Within LDA, tetragonal CdMnTe2 in No. 122 (remark: not the ground state) is found to have a V/N of 31 Å3/atom.
BaSnO2S in P4/mmm was studied in PBE+D3, where its V/N equals 19 Å3/atom.
Within PW91, trigonal Ga2AlPAs2 in No. 156 (-1.2% uniaxial strain along [0001]) is found to have a V/N of 23 Å3/atom.
Zn3S2Se in P63mc was studied in r2SCAN, where its V/N equals 21 Å3/atom.
Within vdW-DF2, α-ZrNBr is found to have a V/N of 23 Å3/atom. In the lab, it shows a volume of 21.37 Å³/atom (diffraction).
Within LDA, trigonal Mo2SSeTe2 in No. 156 (+2% biaxial strain in the (0001) plane) is found to have a V/N of 21 Å3/atom.
trigonal InAlN2 in No. 156 (+0.75% biaxial strain in the (0001) plane) was studied in r2SCAN+rVV10, where its V/N equals 13 Å3/atom.
Within LDA, tetragonal Pb4SnS3Te2 in No. 107 (-1.5% biaxial strain in the (001) plane) is found to have a V/N of 27 Å3/atom.
rhombohedral ZnSnN2 in No. 160 (at 10 GPa) was studied in PBEsol, where its V/N equals 13 Å3/atom.
Within SevenNet-l3i5 (machine-learned potential), MnTa2Fe in P4/mmm is found to have a V/N of 14 Å3/atom.
hexagonal MoSeTe in No. 186 was studied in rev-vdW-DF2, where its V/N equals 23 Å3/atom.
Ta3Mo2 in Fmmm was studied in TPSS, where its V/N equals 17 Å3/atom.
FeB-type TiSi (+1% biaxial strain in the (100) plane) was studied in MACE-MPA-0 (machine-learned potential), where its V/N equals 15 Å3/atom.
WFe2Al in Fm-3m was studied in PBEsol (remark: not the ground state), where its V/N equals 12 Å3/atom.
monoclinic ScAlO3 in No. 8 was studied in MACE-MPA-0 (machine-learned potential), where its V/N equals 11 Å3/atom. As measured, ScAlO3 (Pnma) has a volume of 9.30 Å³/atom (293 K, diffraction).
Within PBEsol, tetragonal AgInFe2Te4 in No. 121 (+1.5% biaxial strain in the (001) plane) is found to have a V/N of 29 Å3/atom.
rhombohedral AgCuAl in No. 160 was studied in SevenNet-l3i5 (machine-learned potential), where its V/N equals 15 Å3/atom.
Within PBE+D3, Au in Im-3m is found to have a V/N of 17 Å3/atom. Experimentally, Au (Fm-3m) has a volume of 16.96 Å³/atom (diffraction).
cubic perovskite PbTiO3 was studied in r2SCAN, where its V/N equals 12 Å3/atom. In experiments on PbTiO3 (P4mm), the volume is 12.67 Å³/atom (158 K, diffraction).
A-type Y2O3 in No. 164 was studied in PBE, where its V/N equals 14 Å3/atom. When Y2O3 (Ia-3) is measured, the volume is 14.87 Å³/atom (diffraction).
Within PBE, ZrHfO4 in P-4m2 (+2% biaxial strain in the (001) plane) is found to have a V/N of 12 Å3/atom.
Within PET-OMAD-S (machine-learned potential), rhombohedral PtCoSe2 in No. 166 is found to have a V/N of 17 Å3/atom.
K6MgTe4 in P63mc was studied in PET-MAD-S 1.6 (machine-learned potential), where its V/N equals 40 Å3/atom.
Within PBEsol, trigonal PtCoNiSi6 in No. 156 is found to have a V/N of 14 Å3/atom.
Within PET-OMat-S (machine-learned potential), hexagonal WN2 in No. 194 (-1.2% uniaxial strain along [0001]) is found to have a V/N of 10 Å3/atom. In the lab, unstrained WN2 (R-3m) shows a volume of 13.18 Å³/atom (diffraction).
Within PBEsol, hexagonal CdHg2 in No. 191 is found to have a V/N of 23 Å3/atom.
Within r2SCAN, orthorhombic SrTiNi2Zn in No. 38 is found to have a V/N of 18 Å3/atom.
Al2PAs in P3m1 was studied in PBE, where its V/N equals 22 Å3/atom.
Within Stillinger-Weber (force field), trigonal Cd2STe in No. 156 (+1.5% biaxial strain in the (0001) plane) is found to have a V/N of 30 Å3/atom.
trigonal Cu2InAlO4 in No. 164 was studied in PW91, where its V/N equals 12 Å3/atom.
rhombohedral In6GaAs7 in No. 160 was studied in PBE, where its V/N equals 29 Å3/atom.
Within PBEsol, cubic LiDyPd4 in No. 216 is found to have a V/N of 17 Å3/atom.